DFT results

PET-OMAD-S (machine-learned potential) predicts that TiRhAl2 in P-6m2 (on the lattice of TiAgAl2) has a lowest ω<sub>opt</sub>(Γ) (< 0 if imaginary) of 101.0 cm^-1.
DFT (r2SCAN) gives gallium cobalt fluoride (GaCoF<sub>6</sub>) in #148 (remark: doubtful: the run may have ended in a false, metastable or unconverged electronic or spin state) a lowest ω<sub>opt</sub>(Γ) (< 0 if imaginary) of -839.2 cm^-1.
DFT (PBEsol) gives Ir<sub>4</sub>P<sub>4</sub>Te<sub>3</sub>S in #146 (+1.5% biaxial strain in the (0001) plane) a lowest ω<sub>opt</sub>(Γ) (< 0 if imaginary) of 99.22 cm^-1.
hybrid DFT (HSE06) predicts that the Zr-Ga-Al compound ZrGaAl in #51 has a lowest ω<sub>opt</sub>(Γ) (< 0 if imaginary) of 69.51 cm^-1.
DFT (r2SCAN) gives Ga2SbB2P5 in Cm (on the lattice of Ga2AlB2P5) a lowest ω<sub>opt</sub>(Γ) (< 0 if imaginary) of 50.67 cm^-1.
DFT (PBEsol) predicts that dialuminum trisulfide in #60 (on the lattice of Ga2S3) has a lowest ω<sub>opt</sub>(Γ) (< 0 if imaginary) of 112.4 cm^-1.
DFT-LDA predicts that Sb<sub>3</sub>GaP<sub>4</sub> in #156 (remark: doubtful: it relaxed to a cell whose proportions differ from the given one's by over 8%) has a lowest ω<sub>opt</sub>(Γ) (< 0 if imaginary) of -26.14 cm^-1.
Experimentally, unstrained Sr4Ti3O10 (I4/mmm) has an electronic permittivity of 4.7 (powder, infrared reflectivity fit). DFT (r2SCAN) predicts that Sr4Ti3O10 in I4/mmm (+0.8% biaxial strain in the (110) plane) has a lowest ω<sub>opt</sub>(Γ) (< 0 if imaginary) of -53.93 cm^-1, a one-third of the trace of the high-frequency dielectric tensor of 5.098 and a zero-frequency electronic refractive index (directional average) of 2.258.
SevenNet-l3i5 (machine-learned potential) gives BaPdZnAs2 in I-4m2 a lowest ω<sub>opt</sub>(Γ) (< 0 if imaginary) of -39.81 cm^-1.
DFT (PBEsol) predicts that zinc phosphide (Zn<sub>2</sub>P) in #225 has a lowest ω<sub>opt</sub>(Γ) (< 0 if imaginary) of 122.2 cm^-1.
rVV10 predicts that titanium tin platinum sulfide (TiSnPtS<sub>6</sub>) in #146 (-1.2% biaxial strain in the (0001) plane) has a lowest ω<sub>opt</sub>(Γ) (< 0 if imaginary) of -37.38 cm^-1.
DFT (r2SCAN) gives ordered In<sub>0.8</sub>Al<sub>0.2</sub>N in #119 a lowest ω<sub>opt</sub>(Γ) (< 0 if imaginary) of 84.11 cm^-1.
HISS predicts that L12 MnNi<sub>3</sub> (-1% uniaxial strain along [001]) (remark: doubtful: the run may have ended in a false, metastable or unconverged electronic or spin state) has a lowest ω<sub>opt</sub>(Γ) (< 0 if imaginary) of 205.7 cm^-1.
DFT (r2SCAN) predicts that MgAgAsO4 in Cmcm has a lowest ω<sub>opt</sub>(Γ) (< 0 if imaginary) of 53.48 cm^-1.
DFT (PBEsol) gives rubidium potassium lithium selenide (RbKLi<sub>2</sub>Se<sub>2</sub>) in #99 (-1.5% biaxial strain in the (110) plane) a lowest ω<sub>opt</sub>(Γ) (< 0 if imaginary) of 77.51 cm^-1, a one-third of the trace of the high-frequency dielectric tensor of 4.189 and a zero-frequency electronic refractive index (directional average) of 2.047.
rVV10 gives TlGaSSe in #186 a lowest ω<sub>opt</sub>(Γ) (< 0 if imaginary) of 15.87 cm^-1.
DFT (PBEsol) gives the Mg-Zr compound Mg<sub>3</sub>Zr<sub>2</sub> in #166 a lowest ω<sub>opt</sub>(Γ) (< 0 if imaginary) of 63.99 cm^-1.
SevenNet-l3i5 (machine-learned potential) predicts that BaLa2ZrO6 in R3 has a lowest ω<sub>opt</sub>(Γ) (< 0 if imaginary) of 79.79 cm^-1.
DFT (PBEsol) gives pyrite-type plumbic oxide a lowest ω<sub>opt</sub>(Γ) (< 0 if imaginary) of -40.09 cm^-1.
PET-OMat-S (machine-learned potential) predicts that Na<sub>2</sub>LiPSe<sub>4</sub> in #82 has a lowest ω<sub>opt</sub>(Γ) (< 0 if imaginary) of 39.97 cm^-1.
PET-OMat-S (machine-learned potential) gives the Ti-Mo compound Ti<sub>5</sub>Mo<sub>3</sub> in #25 a lowest ω<sub>opt</sub>(Γ) (< 0 if imaginary) of 109.0 cm^-1.
bond-order (force field) predicts that zinc-blende CdSe in F-43m (-1.5% uniaxial strain along [110]) has a lowest ω<sub>opt</sub>(Γ) (< 0 if imaginary) of 227.9 cm^-1.
BEEF-vdW gives the Ru-Au compound RuAu<sub>3</sub> in #221 (on the lattice of RuPt3) a lowest ω<sub>opt</sub>(Γ) (< 0 if imaginary) of 113.0 cm^-1.
DFT (r2SCAN) predicts that LaAuGa6 in P4/mmm (+1% biaxial strain in the (100) plane) has a lowest ω<sub>opt</sub>(Γ) (< 0 if imaginary) of 50.22 cm^-1.